compound & space group & system & method & remark & result & experiment \\
\hline
CuGaSTe & Cc & - & MACE-MPA-0 (machine-learned potential) & - & shear modulus (Hill average) 23.60 GPa; Young's modulus (Hill average) 61.85 GPa; Poisson's ratio (Hill average) 0.311; longitudinal speed of sound in a polycrystal 4.070 km/s; transverse speed of sound in a polycrystal 2.134 km/s; elastic Debye temperature 248.2 K & - \\
SrNi$_2$F$_6$(11-20) & P-31m & 5.2 Å thick film & hybrid DFT (HSE06) & - & calculated band gap 5.34 eV & - \\
Sr$_2$Pd$_4$Sn$_3$As & P-4m2 & neutral tin on the palladium site (site 2 of 3), 30-atom supercell, elemental reference states & optPBE-vdW & doubtful: it includes the strain energy of another functional's geometry & defect formation energy 1.07 eV & - \\
TiNiAl2 & P3m1 & (11-20) surface, 5.6 Å film & vdW-DF-cx & doubtful: it includes the strain energy of another functional's geometry & surface energy 1.68 J/m2 & - \\
HfTa$_5$Mn$_6$ & Cmmm & - & DFT (r2SCAN) & - & density of states within about 0.4 eV of the Fermi level 0.482 states/eV per atom & - \\
Ti$_4$GaGeN$_2$ & P-6m2 & - & hybrid DFT (HSE06) & - & density of states within about 0.2 eV of the Fermi level 0.357 states/eV per atom & - \\
CaRh$_2$Ge$_2$ & P4/nmm & neutral calcium vacancy defect, 30-atom supercell, elemental reference states & DFT (PBEsol) & - & defect formation energy 3.44 eV & - \\
Ba3MoO6 & C2/m & - & hybrid DFT (HSE06) & - & energy of formation -2.57 eV/atom & - \\
ScAgTe$_2$O$_8$(010) & Cmmm & 7.1 Å thick film & DFT (r2SCAN) & - & electron affinity 5.76 eV & - \\
InGeTe$_3$ & P-31m & - & HSE06+D3(BJ) & - & volume 29.7 Å³/atom & - \\
SrAcO2I & I4mm & Te substituting for I, 1 in 5 & SCAN & doubtful: it includes the strain energy of another functional's geometry & substitution energy 2.38 eV & - \\
MgAgAs-type LuPtSb & - & platinum-site gold, 1 out of 8 & DFT (PBEsol) & - & calculated gap between filled and empty levels 0.000 eV & - \\
AuZn4Ga & P4/mmm & - & PET-OMat-S (machine-learned potential) & without LO-TO splitting & top optical phonon 203 cm-1 & - \\
Sc$_5$Co$_4$Cu & P4/mmm & - & DFT (PBEsol) & without LO-TO splitting & top optical phonon 316 cm-1 & - \\
Ga$_2$AlAs$_3$ & Cc & - & MS-PBEl & - & calculated widest gap near the Fermi level 1.273 eV; calculated gap between filled and empty levels 1.273 eV & - \\
SrMgZn & - & (001)-cut slab, approximately 8 Å thick, indexed in the unit cell of the ordered structure & LDA+U & - & work function 2.51 eV & - \\
Sc4TeSe5 & C2 & - & SCAN & doubtful: it includes the strain energy of another functional's geometry & energy of mixing from Sc2Te3 and Sc2Se3 in the R-3c structure 16.39 meV/atom & - \\
Rh$_3$Pt & P6$_3$/mmc & - & DFT (r2SCAN) & - & volume 14.2 Å³/atom & - \\
IrRh$_2$ & - & (001)-cut slab, about 11 Å thick, with nickel in place of the outermost iridium & DFT (LDA) & - & work function 4.97 eV & - \\
SrHg$_3$ & P6$_3$/mmc & strontium-site sodium, 1 out of 6 & hybrid DFT (HSE06) & - & density of states within about 0.4 eV of the Fermi level 0.401 states/eV per atom & - \\
TiPd$_{14}$Sn & P4/mmm & neutral palladium vacancy defect (site 5 of 5), 32-atom supercell, elemental reference states & optPBE-vdW & doubtful: it includes the strain energy of another functional's geometry & defect formation energy 1.05 eV & - \\
Ta2Mo & P-3m1 & Nb substituting for Ta (next to 6 Mo and 2 Ta), 1 in 24 & DFT (r2SCAN) & - & lattice constant a 4.619 Å; lattice constant c 5.555 Å; mean distance from the doped site to its 8 nearest neighbours 2.813 Å; change in volume per atom -0.007 % & - \\
Au3Cu & Pm-3m & Rh substituting for Au, 1 in 24 & MACE-MPA-0 (machine-learned potential) & - & substitution energy 0.33 eV & - \\
Sc4ZnC2Bi & P-6m2 & (11-20) surface, 6.7 Å film & DFT (r2SCAN) & - & mean distance to the nearest neighbour 2.289 Å; distance between the film's outermost nuclei 6.088 Å; shortest distance between two atoms 2.103 Å & - \\
Cu$_2$Al$_4$AsPSe$_4$ & C222 & - & optB88-vdW & doubtful: it includes the strain energy of another functional's geometry & energy of mixing from CuAl2AsSe2 and CuAl2PSe2 in the I-4m2 structure 0.539 meV/atom & - \\
Mg$_3$NiIn$_3$Ge$_2$ & P-62m & - & DFT (LDA) & doubtful: it includes the strain energy of another functional's geometry & energy of formation -0.15 eV/atom & - \\
BaPd$_2$P$_2$ & Cmme & palladium-site platinum (4-fold site), 1 out of 12 & DFT (PBEsol) & - & lattice constant a 6.148 Å; lattice constant b 6.171 Å; lattice constant c 9.838 Å; mean distance from the doped site to its 4 nearest neighbours 2.461 Å; change in volume per atom 0.156 % & - \\
lanthanum orthoniobate & P2/c & - & HSEsol+SOC & - & calculated smallest direct gap 5.266 eV & LaNbO4 (monoclinic fergusonite, C2/c): band gap = 4.35 eV (powder, UV-vis diffuse reflectance) \\
Pd6AgBi & P4/mmm & - & DFT (PBEsol) & - & density of states within about 0.4 eV of the Fermi level 0.784 states/eV per atom & - \\
LaCu$_2$P$_2$ & P-3m1 & - & PET-OMAD-S (machine-learned potential) & - & lowest optical phonon at the zone centre (negative if imaginary) 85.86 cm⁻¹ & - \\
Mg$_3$Ir$_2$ZnSi$_2$ & P3m1 & neutral magnesium on the iridium site (site 2 of 2), 32-atom supercell, elemental reference states & PET-MAD-S 1.6 (machine-learned potential) & - & defect formation energy 3.55 eV & - \\
MgAl2HfO6 & R3 & - & DFT (PBEsol) & - & mean electron mass 0.62 m_e & - \\